We ran PBE+D3 on BaCaMg4Bi4 (space group P2/m, #10) and found that its theoretical minimum direct band gap is 0.427 eV.
When Mg3SSe2 (space group P3m1, #156) is calculated with LDA (VWN), the theoretical minimum direct band gap is 2.448 eV.
When In2GaAl3Sb6 (space group Cm, #8) is calculated with PBE0@PBE, the theoretical minimum direct band gap is 1.289 eV.
When 2H-silicon carbide (initialized in the wurtzite phase) is calculated with PBE, the theoretical minimum direct band gap is 3.942 eV. Measurements on SiC (cubic, F-43m) find a smallest direct gap of 6.0 eV (300 K).
We ran PBE0@PBE on a sheet of SnGeO2 and found that its theoretical minimum direct band gap is 3.777 eV.
We ran HSE06@PBE on a freestanding sheet of GST124 (uniaxial strain of +0.5% in the sheet plane, transverse to the shortest primitive vector) and found that its theoretical minimum direct band gap is 0.805 eV.
When diamond cubic silicon (space group Fd-3m, #227) is calculated with HSE06@PBE, the theoretical minimum direct band gap is 3.288 eV. Experiment gives it a smallest direct gap of 3.4 eV (diamond, approximate).
When HfZrTi2O8 (space group Pm, #6) (uniaxial [001] strain of +1%) is calculated with GLLB-SC, the theoretical minimum direct band gap is 6.058 eV.
We ran HSE06@PBE on InGaN2 (space group R-3m) and found that its theoretical minimum direct band gap is 1.355 eV. In the lab, In0.5Ga0.5N (alloy, wurtzite, P63mc) shows a band gap of 1.75 eV (film, 295 K, optical absorption).
When pyrochlore yttrium zirconate is calculated with AM05, the theoretical minimum direct band gap is 2.860 eV.
We ran PBE0 on Mg2HgZnTe4 (space group R3m) and found that its theoretical minimum direct band gap is 1.940 eV.
When ordered Cd0.5Mg0.5Cl2 (space group I-4, #82) is calculated with HSE06@PBE, the theoretical minimum direct band gap is 5.458 eV.